{"formula": "NaLi5Ni6Sn6", "sg": "P21/m", "xc": "DFT (r2SCAN)", "calculated electronic band gap [eV]": 0.00}
{"formula": "CsBa6Zr7O21", "sg": "R-3", "xc": "DFT (r2SCAN)", "calculated electronic band gap [eV]": 0.00}
{"formula": "Ti(SO4)(OH)2", "sg": "Pnma", "xc": "hybrid DFT (HSE06)", "calculated electronic band gap [eV]": 4.62}
{"formula": "Mg3Sn3Sb2I12", "sg": "P3m1", "xc": "DD-r²SCANH with spin-orbit coupling", "calculated electronic band gap [eV]": 1.50}
{"formula": "ZnO", "sg": "Pm-3n", "xc": "hybrid DFT (HSE06)", "calculated electronic band gap [eV]": 2.70, "experiment": "ZnO (hexagonal, P63mc): band gap 3.35 eV"}
{"formula": "AlIrTe4", "sg": "P2/m", "xc": "hybrid DFT (HSE06)", "calculated electronic band gap [eV]": 0.00}
{"formula": "PbSm2ZrO7", "sg": "P-4m2", "xc": "hybrid DFT (HSE06)", "remark": "4f levels left out", "calculated electronic band gap [eV]": 3.09}
{"formula": "LuB3C3", "sg": "P63/mcm", "xc": "hybrid DFT (HSE06)", "calculated electronic band gap [eV]": 0.00}
{"formula": "Rb2NaTmF6", "sg": "I4/m", "xc": "DFT (r2SCAN)", "remark": "4f levels left out", "calculated electronic band gap [eV]": 7.68}
{"formula": "AgZn2RhO4", "sg": "P-3m1", "xc": "hybrid DFT (HSE06)", "calculated electronic band gap [eV]": 2.12}
{"formula": "Ni2Sn5", "sg": "I4/mmm", "xc": "DFT (r2SCAN)", "calculated electronic band gap [eV]": 0.00}
{"formula": "W3TeS5", "sg": "Pnma", "xc": "hybrid DFT (HSE06)", "calculated electronic band gap [eV]": 1.77}
{"formula": "Lu2UO6", "sg": "P-3m1", "xc": "hybrid DFT (HSE06)", "calculated electronic band gap [eV]": 3.20}
{"formula": "SrSi6N8", "sg": "Imm2", "xc": "hybrid DFT (HSE06)", "calculated electronic band gap [eV]": 4.45, "experiment": "band gap 3.6 eV (powder, diffuse reflectance edge)"}
{"formula": "Mg11InSe4S8", "sg": "P1", "xc": "r²SCANh", "calculated electronic band gap [eV]": 1.54}
{"formula": "Rb2CaMgF6", "sg": "P4/mbm", "xc": "DD-r²SCANH with spin-orbit coupling", "calculated electronic band gap [eV]": 12.75}
{"formula": "ZnSBr2", "sg": "C2", "xc": "hybrid DFT (HSE06)", "calculated electronic band gap [eV]": 3.51}
{"formula": "HfMo6S14I4Br2Cl6", "sg": "C2/m", "xc": "hybrid DFT (HSE06)", "calculated electronic band gap [eV]": 2.76}
{"formula": "BeP2 (beryllium diphosphide)", "sg": "C2/c", "xc": "hybrid DFT (HSE06)", "calculated electronic band gap [eV]": 1.56}
{"formula": "β-indium(II) selenide", "xc": "HSE06 with spin-orbit coupling", "calculated electronic band gap [eV]": 1.24, "experiment": "band gap 1.34 eV (12 K, photoluminescence)"}
{"formula": "FeGa(AsO4)2", "sg": "I-4", "xc": "r²SCAN+U", "calculated electronic band gap [eV]": 3.55}
{"formula": "BaBeO2", "sg": "R-3c", "xc": "hybrid DFT (HSE06)", "calculated electronic band gap [eV]": 5.23}
{"formula": "NaVB2O6", "sg": "Cmc21", "xc": "DFT (r2SCAN)", "calculated electronic band gap [eV]": 2.76}
{"formula": "WB2", "sg": "R-3m", "case": "no spin", "xc": "DFT (r2SCAN)", "calculated electronic band gap [eV]": 0.00, "experiment": "WB2 (P63/mmc): band gap 0 eV (metallic, no gap)"}
{"formula": "Zn3IO5F3", "sg": "Cmmm", "xc": "DD-r²SCANH with spin-orbit coupling", "calculated electronic band gap [eV]": 3.92}
{"formula": "Nb3Sb4Te3", "sg": "Im-3m", "xc": "DFT (r2SCAN)", "calculated electronic band gap [eV]": 0.00}
{"formula": "Au3VTe4", "sg": "P-43m", "xc": "HSE06 with spin-orbit coupling", "calculated electronic band gap [eV]": 0.81}
{"formula": "B1 rubidium bromide", "xc": "hybrid DFT (HSE06)", "calculated electronic band gap [eV]": 5.53, "experiment": "band gap 7.2 eV (rock salt, mostly low-temperature values)"}
{"formula": "Ac2S3 (actinium sesquisulfide)", "sg": "Pnma", "xc": "DFT (r2SCAN)", "calculated electronic band gap [eV]": 1.54}
{"formula": "Li4C24O15N4H24Te", "sg": "P1", "xc": "r²SCAN+D4", "calculated electronic band gap [eV]": 1.69}
{"formula": "Ba40MoCBi15O15", "sg": "Cm", "xc": "r²SCAN+rVV10", "calculated electronic band gap [eV]": 0.23}
{"formula": "NaTl4In5Se10", "sg": "R-3m", "xc": "hybrid DFT (HSE06)", "calculated electronic band gap [eV]": 0.65}